{"compound": "wurtzite ZnO with Mg on 33.3% of the cation sites", "system": "(0001) film at -2% biaxial strain, one quasi-random Zn32Mg16O48 cell", "method": "LDA", "remark": "not checked against measurements", "lattice constant a [Å]": 3.140, "lattice constant c [Å]": 5.225}
{"compound": "rock salt GaN with Ge on 18.8% of the cation sites and compensating vacancies on 6.25% of the cation sites", "system": "stress-free, one quasi-random Ga36Ge9N48 cell", "method": "PBEsol", "remark": "not checked against measurements", "lattice constant a [Å]": 4.214}
{"compound": "polar orthorhombic (Pca21) ZrO2 with Gd on 12.5% of the cation sites and F on 6.25% of the anion sites", "system": "stress-free, one quasi-random Zr28Gd4O60F4 cell", "method": "HSE06", "remark": "not checked against measurements", "lattice constant a [Å]": 5.310, "lattice constant b [Å]": 5.110, "lattice constant c [Å]": 5.152}
{"compound": "zinc blende GaN doped with Hf on 12.5% of cation sites, charge-compensated by cation vacancies on 4.17% of cation sites", "system": "stress-free, one quasi-random Ga40Hf6N48 cell", "method": "LDA", "remark": "not checked against measurements", "lattice constant a [Å]": 4.495}
{"compound": "MgO:Be (rock salt, 3 Be_Mg in 16 f.u.)", "system": "lowest arrangement found, stress-free, space group Cm, pseudocubic axes a ≤ b ≤ c", "method": "r2SCAN+rVV10", "remark": "not checked against measurements", "lattice constant a [Å]": 4.167, "lattice constant b [Å]": 4.171, "lattice constant c [Å]": 4.171, "volume per formula unit [Å³]": 18.12, "largest deviation of a cell angle from 90° [degrees]": 0.6}
{"compound": "cubic ReO3", "method": "r2SCAN", "lattice constant a [Å]": 3.746, "experiment": "a = 3.734 Å (simple cubic)"}
{"compound": "polar o-Hf0.5Zr0.5O2 co-doped on the cation sublattice with Y (6.25%) and Ta (6.25%)", "system": "stress-free, one quasi-random Hf14Zr14Y2Ta2O64 cell", "method": "PBEsol", "remark": "not checked against measurements", "lattice constant a [Å]": 5.247, "lattice constant b [Å]": 5.044, "lattice constant c [Å]": 5.066}
{"compound": "sphalerite-type ZnO with Be occupying 16.7% of the cation sublattice", "system": "stress-free, one quasi-random Zn40Be8O48 cell", "method": "r2SCAN+rVV10", "remark": "not checked against measurements", "lattice constant a [Å]": 4.407}
{"compound": "sphalerite-type Ga0.75Sc0.25N with Lu occupying 16.7% of the cation sublattice", "system": "stress-free, one quasi-random Ga28Sc12Lu8N48 cell", "method": "LDA", "remark": "not checked against measurements", "lattice constant a [Å]": 4.638}
{"compound": "Na", "space_group": "Im-3m", "method": "RPBE", "lattice constant a [Å]": 4.291, "experiment": "a = 4.225 Å"}
{"compound": "Mo", "space_group": "Im-3m", "system": "under a constant hydrostatic tension of 2 GPa", "method": "r2SCAN", "lattice constant a [Å]": 3.159, "experiment": "Mo (Im-3m) at ambient pressure: a = 3.146 Å (X-ray powder camera)"}
{"compound": "rock-salt GaN co-doped with 16.7 at.% Zn and 16.7 at.% Hf (cation basis)", "system": "stress-free, one quasi-random Ga32Zn8Hf8N48 cell", "method": "PBEsol", "remark": "not checked against measurements", "lattice constant a [Å]": 4.308}